Calculated properties

ZnCdSe2 (R3m), (11-20) surface, 4.1 Å film | GGA-PBEsol | electron affinity: 3.68 eV
Ni1 Pt1 Si2 (Pmn21), nickel-site cobalt (CoNi), 1 in 8 | r²SCAN (remark: doubtful: it includes the strain energy of another functional's geometry) | substitution energy: -0.06 eV
ordered Cd0.5Zn0.5Se0.5Te0.5(11-20) slab (P3m1), 6.4 Å film | HSE06@PBE | ionization potential: 6.13 eV
ordered AlP0.5As0.5(11-20) slab (R3m), 5.9 Å film | GGA-PBEsol | surface energy: 0.94 J/m²
aluminum antimonide, neutral aluminum antisite on the antimony site (AlSb) in a sheet, 36-atom cell, Al-rich | GGA-PBEsol (remark: doubtful: a reported test of magnetic order or of stability may not show what is said of it) | formation energy: 0.45 eV
Ir1 O4 Ti1 (Cmmm), oxygen-site nitrogen (NO) (next to 1 Ir and 2 Ti), 1 in 16 | GGA-PBEsol | lattice constant a: 6.430 Å | lattice constant b: 6.467 Å | lattice constant c: 3.062 Å | mean distance from the doped site to its 3 nearest neighbours: 1.939 Å | change in volume per atom: 0.340 %
rocksalt aluminum nitride, nitrogen-site oxygen (ON), 1 in 16 | SevenNet-l3i5 (machine-learned potential) | substitution energy: -0.88 eV
α-MgH2 (P42/mnm), (001) surface, 13.5 Å film | r²SCAN | distance between the film's outermost nuclei: 12.20 Å | shortest distance between two atoms: 1.825 Å
WMoSe4 (Pmma), sheet, 1 layer | PET-OMAD-S+D3(BJ) (machine-learned potential) | formation energy: -0.47 eV per atom
Ce1 Cu2 Ge2 (I4/mmm), germanium-site gallium (GaGe), 1 in 10 | GGA-PBE | lattice constant a: 4.166 Å | lattice constant c: 10.21 Å | mean distance from the doped site to its 5 nearest neighbours: 2.458 Å | change in volume per atom: -0.036 %
Al5 Zn2 (C2/m), zinc-site nickel (NiZn), 1 in 10 | LDA | density of states within about 0.4 eV of the Fermi level: 0.370 states/eV per atom
ordered Zr0.5Ti0.5O2 (Pnc2), neutral zirconium antisite on the titanium site (ZrTi), 24-atom cell, from the pure elements | GGA-PBE (remark: doubtful) | formation energy: -0.95 eV
ordered NbW0.5Mo0.5(010) slab (Cmmm), 9.1 Å film | r²SCAN | work function: 4.62 eV
rock-salt TaC (Fm-3m), (110) surface, 6.3 Å film | PET-MAD-S 1.6 (machine-learned potential) | surface energy: 3.56 J/m² [expt.: TaC (phase not stated): mean surface energy = 1.29 J/m² (1373 K)]
Fe3Ga, (110) film, about 8 Å thick, with Ru for the outermost Fe | revPBE | net magnetic moment: 0.90 μB per atom
Ga1 In1 O3 (R3c) | revPBE+D3(BJ) | volume: 11.4 Å³ per atom [expt.: Ga1 In1 O3 (P63/mmc): volume = 11.42 Å³/atom (diffraction)]
Nb1 S4 W1 (P-6m2) | LDA (remark: doubtful) | density of states within about 0.4 eV of the Fermi level: 0.360 states/eV per atom
Bi3 Sb1 Te6 (Pm), nanosheet, 2 layers | HSE06 | computed smallest direct gap: 0.826 eV
hafnium carbide, (001)-oriented film, about 14 Å thick, with Ti for the outermost Hf | GGA-PBEsol | work function: 4.83 eV
ordered In0.5Ga0.5Se (R3m) | PBE+D3(BJ) | computed smallest direct gap: 0.327 eV
vacancy-ordered double perovskite rubidium hexachloroplatinate (Fm-3m), neutral chlorine monovacancy (VCl), 36-atom cell, from the pure elements | GGA-PBE | formation energy: 1.62 eV
palladium(111) slab, 15.9 Å film | GGA-PBE | surface energy: 1.28 J/m² [expt.: Pd (fcc, Fm-3m): mean surface energy = 2.1 J/m²]
Ge2 N2 O1(010) slab (Cc), 5.4 Å film | HSE06@PBE | ionization potential: 7.81 eV
Al1 Mg1 Sc2, (110)-oriented film, about 7 Å thick | GGA-PBEsol | work function: 4.01 eV